Computed values

| crystal | space group | case | theory | mean atomic volume [A^3/atom] | observed |
|---|---|---|---|---|---|
| zinc-blende ZnS | #216 | uniaxial strain ε = -2% along [111] | DFT-PBEsol | 19 | unstrained ZnS (F-43m): volume = 20.51 Å³/atom (diffraction) |